Computed values

## NbTaAsP (space group Imm2, orthorhombic), (100) slab, 5.0 Å slab
PET-OMat-S (machine-learned potential) results
surface energy per unit area: 2.32 J/m2

## ZrHfO$_4$ (space group P2$_1$, monoclinic)
SevenNet-l3i5 (machine-learned potential) results
formation energy from the elements: -3.45 eV atom⁻¹

## SnTi$_3$S$_8$ (space group P$\bar{3}$m1, trigonal)
PBE+D3(BJ) results
atomic volume: 19.3 Å³/atom

## LaSi$_2$NbO$_8$ (space group I$\bar{4}$m2, tetragonal), (100) slab, 3.4 Å slab
HSE06@PBE results
E$_{vac}$ − E$_{VBM}$: 7.94 eV

## PtPdF$_6$ (space group R$\bar{3}$, rhombohedral), (11$\bar{2}$0) slab, 5.3 Å slab
DFT (PBE) results
average nearest-neighbor distance: 1.929 Å
film thickness measured between the outermost atomic centers: 4.937 Å
minimum nearest-neighbour distance: 1.873 Å

## AlGaInAs$_3$ (space group P3m1, trigonal), (11$\bar{2}$0) slab, 6.2 Å slab
DFT (PBE) results
remark: doubtful: it includes the strain energy of another functional's geometry
surface energy per unit area: 0.60 J/m2

## RuTiSr$_2$O$_6$ (space group P4/mmm, tetragonal), N substituting for O (next to 2 Ru), substituted fraction x = 1/24
DFT-LDA results
remark: doubtful: it includes the strain energy of another functional's geometry
ΔE$_{sub}$: 2.34 eV

## NbTiCN (space group R3m, rhombohedral)
r2SCAN meta-GGA results
density of states within about 0.4 eV of the Fermi energy: 0.333 states/eV per atom

## Al$_2$CuS$_4$, Zn substituting for Al (4-fold site) in a sheet, substituted fraction x = 1/8
AM05 results
remark: doubtful
vacuum work function: 6.62 eV

## ReTa (space group Cmmm, orthorhombic), Nb substituting for Ta, substituted fraction x = 1/16
DFT-LDA results
unit-cell parameter a: 3.145 Å
b lattice parameter: 4.512 Å
cell length c: 4.400 Å
mean dopant-site bond length (CN = 8): 2.724 Å
lattice volume change on a per-atom basis: -0.016 %

## FeAlF5 (space group Immm)
DFT (PBE) results
net spin moment: 0.57 μB/atom

## β-Si$_3$N$_4$, (0001) slab, 7.3 Å slab
optB88-vdW results
E$_{vac}$ − E$_{VBM}$: 6.03 eV

## NbW (space group Cmme), (001) surface, 9.2 Å film
DFT (PBE) results
surface energy per unit area: 2.20 J/m2

## BaSeO$_3$ (space group P2$_1$/m, monoclinic), (010) slab, 8.5 Å slab
DFT (PBE) results
EA: 2.35 eV

## PtSnS$_2$Se$_2$ (space group Pm, monoclinic)
DFT-LDA results
remark: doubtful: it includes the strain energy of another functional's geometry
formation energy from the elements: -0.46 eV atom⁻¹

## AlNiReLu (space group F$\bar{4}$3m, cubic), (110) slab, 4.4 Å slab
DFT (PBEsol) results
average nearest-neighbor distance: 2.534 Å
film thickness measured between the outermost atomic centers: 3.368 Å
minimum nearest-neighbour distance: 2.489 Å

## B1 InN, (110) slab, 21.4 Å slab
DFT (PBEsol) results
average nearest-neighbor distance: 2.287 Å
film thickness measured between the outermost atomic centers: 19.65 Å
minimum nearest-neighbour distance: 2.193 Å

## Sn$_2$Zr$_2$S$_7$Se (space group P3m1, trigonal), Sb substituting for Sn (site 1 of 2), dopant: Sb, 16.7%
HSEsol results
remark: doubtful
total spin moment per cell: 0.500 μB
maximum local spin moment: 0.071 μB

## SiO$_2$ (space group P1, triclinic), P substituting for O (site 6 of 8), substituted fraction x = 1/16
HSE06@PBE results
remark: doubtful
computed width of the largest electronic gap close to E$_F$: 2.766 eV
measured: undoped SiO2 (phase not stated): band gap 9.0 eV (300 K)

## MgHg4Te5 (space group F222), Al substituting for Hg (site 1 of 2), 1 in 12
DFT (PBEsol) results
ΔE$_{sub}$: -0.03 eV

## ZnTe, (110) slab, 6.4 Å slab
DFT (PBE) results
E$_{vac}$ − E$_{VBM}$: 5.16 eV
measured: ionisation energy 5.76 eV ((110) face)

## BaH$_2$ (space group Pnma, orthorhombic), (010) slab, 4.1 Å slab
PBE0 results
EA: 0.93 eV

## MgZnO2 (space group Cm), Fe substituting for Zn (site 2 of 4), 12.5% Fe
DFT (PBE) results
remark: doubtful: the moment doesn't fit the electron count, so bands are partly filled on this k-mesh
total spin moment per cell: 4.146 μB
maximum local spin moment: 3.558 μB

## Ru$_2$PbSrO$_6$ (space group I$\bar{4}$2m, tetragonal)
DFT (PBE) results
remark: doubtful: it includes the strain energy of another functional's geometry
SrRuO$_3$–PbRuO$_3$ mixing energy (I4/mcm endmembers as reference): -0.134 meV per atom